[PBE0@PBE] In3GaP4 (space group P-43m), -3% uniaxial strain along [111]: theoretical minimum direct band gap = 2.211 eV [experiment: In0.75Ga0.25P (P63mc): band gap 1.6 eV (nanostructure, 10 K, photoluminescence assigned to band-to-band emission)]
[PBE+U] Ba2MnCu2O5 (space group Cmmm, No. 65): volume per atom = 15.9 Å^3/atom
[LDA] CaRuO3 (space group Cmcm): heat of formation = -2.32 eV/atom
[GGA-PBE] Ag5Cl3I2 (space group Immm, No. 71), +3% biaxial strain parallel to (001): electron effective mass m* = 0.21 mₑ
[GGA-PBEsol] Bi2O2Se (space group I4/mmm, No. 139), under uniaxial strain of -2.4% in the [001] direction, other dimensions fixed (remark: without LO-TO splitting): highest Γ-point phonon frequency = 439 cm⁻¹
[HSE03] TiGe (space group F-43m, No. 216): theoretical band gap = 0.54 eV
[PET-OMat-S (machine-learned potential)] AgTaO3 (space group Pm-3m, No. 221), biaxially strained by +4.5% in the (001) plane, cell otherwise fixed: E(ε) − E(0) = 70.22 meV atom⁻¹, average in-plane normal stress (+ tensile, − compressive) = 17.24 GPa
[GGA-PBEsol] Si7C (space group Cm, No. 8): ρ_calc = 2.515 g/cm3, average nearest-neighbor distance ⟨d_NN⟩ = 2.135 Å, lattice parameter a = 13.59 Å, lattice parameter b = 3.625 Å, c-axis lattice parameter = 6.296 Å, β angle of the conventional unit cell = 117.4 °
[HSE] ScInN2 (space group Cm, No. 8): theoretical minimum direct band gap = 2.051 eV
[r²SCAN] LaScBr4Cl2 (space group Pm, No. 6), -1.5% uniaxial strain parallel to [001] (remark: doubtful: the cell may not be fully relaxed): volume per atom = 30.9 Å^3/atom
[GGA-PBE] Cd2SnSiN4 (space group Pc, No. 7), +1.5% [010]/[001] shear strain: electron effective mass m* = 0.13 mₑ
[GGA-PBE] Cu2NiTi3S8 (space group R-3m), -0.8% biaxial strain in the (0001) plane: out-of-plane strain normal to (0001) = 0.663 %
[TPSS] MgMn4S6 (space group R-3, No. 148): density of states N(E) averaged over approximately E_F ± 0.4 eV = 0.515 states/eV per atom, spin polarization around the Fermi energy = -35.25 %, largest on-site spin moment = 4.124 Bohr magnetons
[MACE-MPA-0 (machine-learned potential)] Hf7ZrN8 (space group P-6m2, No. 187), +1% biaxial strain parallel to (10-10): E(ε) − E(0) = 3.895 meV atom⁻¹, average in-plane normal stress (+ tensile, − compressive) = 5.206 GPa
[LDA] chalcopyrite CuGaSe2 (space group I-42d), +0.75% biaxial strain in the (001) plane: out-of-plane strain normal to (001) = -0.930 %
[PET-OMat-S (machine-learned potential)] wurtzite BeTe: volume per atom = 22.7 Å^3/atom
[GW (G0W0 from PBEsol)] HfSnO4 (space group Cmmm), +1.2% uniaxial strain along [100]: theoretical band gap = 3.88 eV
[SevenNet-0 (machine-learned potential)] 2H delafossite CuAlO2: heat of formation = -2.11 eV/atom
[PET-OMAD-S+D3(BJ) (machine-learned potential)] SbBiSe2Te (space group R3m, No. 160): bulk elastic modulus = 54 GPa [experiment: SbBiSe2Te (alloy, R-3m): bulk modulus 46.5 GPa (high-pressure X-ray diffraction)]
[r2SCAN+D3(BJ)-ATM] Sc2InAlO6 (space group R3, No. 146) (remark: doubtful: it includes the strain energy of another functional's geometry): heat of formation = -3.18 eV/atom
[GGA-PBE] CsNaCl2 (space group Cmcm, No. 63): electron effective mass m* = 0.42 mₑ
[LDA] TiSiC2 (space group P3m1, No. 156), +2% biaxial strain parallel to (0001) (remark: doubtful): electron effective mass m* = 0.80 mₑ
[PW91] PtNiGe2 (space group P21/m, No. 11), +1.5% biaxial strain parallel to (001): theoretical band gap = 0.00 eV
[HSE06@PBE] ZnSnO3 (space group R32, No. 155), biaxially strained by +2.4% in the (0001) plane, cell otherwise fixed: theoretical band gap = 2.45 eV [experiment: ZnSnO3 (phase not stated): band gap 3.5 eV (1e+20 carriers per cm³)]
[HSE06@PBE] In3GaSe4 (space group P3m1, No. 156): theoretical minimum direct band gap = 0.951 eV
[GGA-PBEsol] Li4PCl (space group R-3m, No. 166), biaxially strained by -4.5% in the (0001) plane, cell otherwise fixed (remark: doubtful): direction-averaged optical dielectric constant = 5.135, directionally averaged long-wavelength refractive index = 2.266
[PET-OMAD-S+D3(BJ) (machine-learned potential)] Mg2SnSiN4 (space group I-4, No. 82): c44 = 113.0 GPa
[LAK] Al4C2Ge (space group R3m, No. 160), at a pressure of 6 GPa: volume per atom = 13.6 Å^3/atom
[GFN1-xTB (tight binding)] WSSe (space group R3m, No. 160): softest optical mode frequency at q = 0 (negative if unstable) = 214.1 cm⁻¹
[MACE-MPA-0 (machine-learned potential)] Pb2ZrHfO6 (space group P4mm, No. 99), -0.5% biaxial strain parallel to (001): volume per atom = 14.8 Å^3/atom
[GGA-PBE] Ag2PbO2 (space group C2/c, No. 15), biaxially strained by +3% in the (001) plane, cell otherwise fixed: E(ε) − E(0) = 7.376 meV atom⁻¹, average in-plane normal stress (+ tensile, − compressive) = 2.213 GPa
[GGA-PBEsol] Sc3AlN4 (space group P-43m, No. 215): volume per atom = 13.3 Å^3/atom